Calculations on Mn2CoNi (No. 123) (+3.6% shear deformation between [100] and [001]) with LDA yield a total magnetic moment per atom of 2.1 μB/atom. With SevenNet-l3i5 (machine-learned potential), we obtain for K2TaSbO6 (Fm-3m) a bulk modulus B_0 of 177 GPa. With LDA, we obtain for BAl5N5P (No. 156) an E_f of -1.5 eV/atom. With PBE+U, we obtain for KCoPbO4 (Pnma) an a-axis length of 7.962 Å, a b of 6.504 Å and a unit cell dimension c of 9.560 Å. Calculations on Cd5HgTe6 (No. 156) with BLYP yield a m_e* of 0.04 m_e. As measured, ZnSe (cubic, F-43m) has a band gap of 2.8 eV. Calculations on zinc selenide (No. 180) with SCAN yield a calculated E_g^dir of 1.240 eV. Calculations on Zr3Ru2FeAs3 (No. 46) with PBE yield a volume of 16 Å^3/atom. Calculations on SiGe3N4O2 (No. 1) (+0.8% [010] uniaxial strain) with PBE yield a m_e* of 0.37 m_e. As measured, SiO2 (C2/c) has a volume of 17.22 Å³/atom (diffraction). Calculations on silica (No. 15) with MACE-MPA-0 (machine-learned potential) yield a volume of 16 Å^3/atom. Calculations on Ge3Si3N8 (P-6) (+2% biaxial strain in the (0001) plane) with PBE+D3 yield a strain energy per atom of 12.68 meV atom⁻¹ and a mean in-plane normal stress in the tension-positive convention of 8.598 GPa. Calculations on AlInGa2O6 (No. 146) with MACE-MPA-0 (machine-learned potential) yield a C44 of 73.69 GPa, a ν_H of 0.300, a longitudinal wave velocity of the polycrystalline aggregate of 7.002 km s⁻¹, a v_t (polycrystal) of 3.745 km s⁻¹ and an elastic-constant Debye temperature T_D of 571.6 K. With PBE, we obtain for CrCoNi2B4 (No. 6) (-0.75% isotropic strain within the (001) plane) a longest Cr bond length in the first coordination shell of 2.161 Å and a strain perpendicular to the (001) plane of 0.936 %. Calculations on FeCo6Pt (P4/mmm) (-1.5% biaxial strain in the (110) plane) with PBEsol yield a total magnetic moment per atom of 1.6 μB/atom. Calculations on MgZn3S2Se2 (No. 156) (-1.5% [0001] uniaxial strain) with PBE yield a calculated VBM–CBM gap of 1.5 eV. With rVV10, we obtain for VOCl (Pmmn) a lowest zone-center optical phonon frequency (negative if imaginary) of 53.46 1/cm. With LDA, we obtain for TiReS3Se (No. 156) (same cell size and shape as WReS3Se) a total magnetic moment per atom of 0.1 μB/atom. In the lab, unstrained KNiF3 (cubic perovskite, Pm-3m) shows a highest zone-centre phonon of 446 cm⁻¹ (infrared-active stretching mode, infrared spectroscopy). Calculations on cubic perovskite KNiF3 (Pm-3m) (+0.75% biaxial strain in the (001) plane) with r2SCAN (remark: not the ground state; without LO-TO splitting) yield a maximum zone-center phonon frequency (no LO-TO splitting) of 453 1/cm. Calculations on a freestanding sheet of HfSnS4 with HSEsol yield a calculated E_g^dir of 1.762 eV. With r2SCAN, we obtain for Hf3Nb3Al2C4 (No. 156) (pressure: 8 GPa) a volume of 14 Å^3/atom. Calculations on TiTaNbN3 (No. 44) with SevenNet-0 (machine-learned potential) yield an E_f of -1.2 eV/atom. With r²SCAN+rVV10, we obtain for HfPtS4 (No. 12) a m_e* of 0.40 m_e. With PBE, we obtain for a sheet of Ti2S3Se (remark: doubtful) an ionization potential (IP) of 6.4 eV. With PBE, we obtain for Cu2Ga2SSe3 (No. 5) an E_f of -0.5 eV/atom. With PBEsol, we obtain for BaAlSi (No. 187) a density of electronic states g(E) within roughly 0.2 eV on either side of the Fermi level of 0.582 states/eV per atom, an average v_F of 4.155 10⁵ m/s, an arithmetic mean of the Voigt and Reuss shear moduli of 38.99 GPa, a Hill Young's modulus E_H of 93.46 GPa, a C11 of 120.3 GPa and a C12 of 35.49 GPa.